Calculated properties

GGA-PBEsol gives Ag3Au (space group Pmmn) (+2.4% uniaxial strain along [010]) an average volume per atom of 16.9 Å³/atom.

GGA-PBEsol gives Cd2Ge2N3I3 (space group R3) an average volume per atom of 23.3 Å³/atom.

GGA-PBE gives delafossite CuPrO2 (-2% uniaxial strain along [1-100]) an average volume per atom of 17.2 Å³/atom. Experiment gives unstrained CuPrO2 (R-3m) a volume of 17.34 Å³/atom (diffraction).

GGA-PBEsol predicts that B1 InSb has an average volume per atom of 27.4 Å³/atom. Experimentally, InSb (F-43m) has a volume of 34.12 Å³/atom (diffraction).

GGA-PBEsol predicts that TiO2-II (space group Pbcn) has an average volume per atom of 10.2 Å³/atom. In experiments on TiO2 (P42/mnm), the volume is 10.41 Å³/atom (diffraction).

PET-MAD-S 1.6 (machine-learned potential) predicts that ScInAl2O6 (space group P-3m1) has an average volume per atom of 10.6 Å³/atom.

WC gives O3-CoNaO2 an average volume per atom of 9.4 Å³/atom.

GGA-PBEsol predicts that TiZrO4 (space group Cm) (+1.2% biaxial strain in the (010) plane) has an average volume per atom of 13.4 Å³/atom.

PET-OMAD-S (machine-learned potential) gives TiSiC2 (space group P63mc) (-1% biaxial strain in the (0001) plane) an average volume per atom of 11.5 Å³/atom.

GGA-PBEsol gives rock-salt YBi (space group Fm-3m) an average volume per atom of 30.3 Å³/atom.

GGA-PBEsol predicts that PtMnAs (space group F-43m) has an average volume per atom of 17.3 Å³/atom.

rev-vdW-DF2 predicts that 3R-WS2 (+1% biaxial strain in the (10-10) plane) has an average volume per atom of 18.2 Å³/atom. In the lab, unstrained WS2 (R3m) shows a volume of 17.74 Å³/atom (diffraction).

r²SCAN predicts that InGa3N3As (space group Amm2) has an average volume per atom of 14.9 Å³/atom.

optB88-vdW gives hexagonal In2ZnS4 (space group P63mc) an average volume per atom of 23.9 Å³/atom. In experiments on it, the volume is 22.63 Å³/atom (diffraction).

GGA-PBEsol predicts that Al2GaN2As (space group P3m1) has an average volume per atom of 13.7 Å³/atom.

MACE-MPA-0+D3(BJ) (machine-learned potential) predicts that NiPtK4H4 (space group P4/mmm) (-1% uniaxial strain along [110]) has an average volume per atom of 19.5 Å³/atom.

LDA predicts that 2H-ScCuO2 (space group P63/mmc) has an average volume per atom of 12.1 Å³/atom. Experiment gives it a volume of 12.79 Å³/atom (300 K, diffraction).

SevenNet-l3i5 (machine-learned potential) gives Fe3Y (space group R-3m) (-2.4% biaxial strain in the (0001) plane) an average volume per atom of 15.0 Å³/atom.

SCAN predicts that WMoN2 (space group Imm2) has an average volume per atom of 10.1 Å³/atom.

EAM (force field) gives Fe2CoAg (space group Pmmm) an average volume per atom of 13.2 Å³/atom.

SCAN gives zinc-blende CdTe (space group F-43m) (-0.5% uniaxial strain along [001]) an average volume per atom of 34.4 Å³/atom. Experiment gives unstrained CdTe (F-43m) a volume of 34.01 Å³/atom (diffraction).

LDA gives MgO (space group Fm-3m) an average volume per atom of 9.2 Å³/atom. When it is measured, the volume is 9.34 Å³/atom (diffraction).

vdW-DF2 predicts that 1T-HfSe2 has an average volume per atom of 28.3 Å³/atom.

GGA-PBEsol predicts that Li3Na3Cl4I2 (space group P2/m) has an average volume per atom of 22.4 Å³/atom.

PET-MAD-S 1.6 (machine-learned potential) predicts that LaNbSe4 (space group I41/a) (-1% biaxial strain in the (001) plane) has an average volume per atom of 28.3 Å³/atom.

GGA-PBE gives stishovite (SiO2) (space group P42/mnm) an average volume per atom of 8.0 Å³/atom. As measured, it has a volume of 7.75 Å³/atom (diffraction).

GGA-PBE predicts that Cd6S3SeTe2 (space group P3m1) has an average volume per atom of 30.0 Å³/atom.

GGA-PBEsol predicts that LuTaO4 (space group Cmmm) has an average volume per atom of 12.8 Å³/atom. As measured, LuTaO4 (P2/c) has a volume of 11.92 Å³/atom (diffraction).

GGA-PBE predicts that VO2 (space group I41/amd) has an average volume per atom of 11.0 Å³/atom. Experimentally, VO2 (P21/c) has a volume of 9.84 Å³/atom (diffraction).

GGA-PBE gives Ni3Hf2Si4 (space group Cmce) (+2% biaxial strain in the (001) plane) an average volume per atom of 13.9 Å³/atom.

MACE-MPA-0 (machine-learned potential) gives Ga2YLaO6 (space group R32) an average volume per atom of 11.8 Å³/atom.

GGA-PBEsol predicts that GeSi5N8 (space group R-3m) (at 9 GPa) has an average volume per atom of 8.4 Å³/atom.